fcc Sn (110) surface, 8.5 Å thick by r2SCAN -> workfunction 4.10 eV; vs measured: Sn (phase not stated): work function 4.42 eV (polycrystal, less well substantiated, contact potential difference)
bcc Mo (110) surface, 8.9 Å thick by PW91 -> workfunction 4.21 eV; vs measured: work function 4.95 eV ((110) face)
TiMoSi2 (100) surface in #44, 9.2 Å thick by PBEsol -> workfunction 3.88 eV
PdAu4 (001) surface in #12, 18.0 Å thick by LDA -> workfunction 5.44 eV
TaWN2 (11-20) surface in #156, 9.0 Å thick by PBEsol -> workfunction 4.23 eV
NbSSe in #186, isolated sheet, 1 ML by LDA (remark: doubtful) -> workfunction 5.91 eV
GaAlN2, (110) film, about 10 Å thick ({100} on the underlying cubic axes), with In for the outermost Al by PBEsol -> workfunction 3.25 eV
anti-NiAs-type NbN (10-10) surface, 7.7 Å thick by PBEsol -> workfunction 3.65 eV; vs measured: NbN (phase not stated): work function 3.92 eV